First-principles data

optB86b-vdW run on matlockite-type barium fluorochloride (space group P4/nmm) finished: longitudinal sound speed c_l = 4.04 km/s, v_T = 2.13 km/s, characteristic Debye temperature Θ = 249 K
rev-vdW-DF2 run on monoclinic CaSnSiO5 (space group C2/c) finished: formation energy per atom = -2.65 eV/atom
HSEsol run on Ti3SiC2 (space group P63/mmc) finished: bulk modulus K = 214 GPa [lab value: bulk modulus 185.6 GPa]
vdW-DF2 run on hexagonal Sc2Al (space group P63/mmc) finished: volume = 21.8 Å^3/atom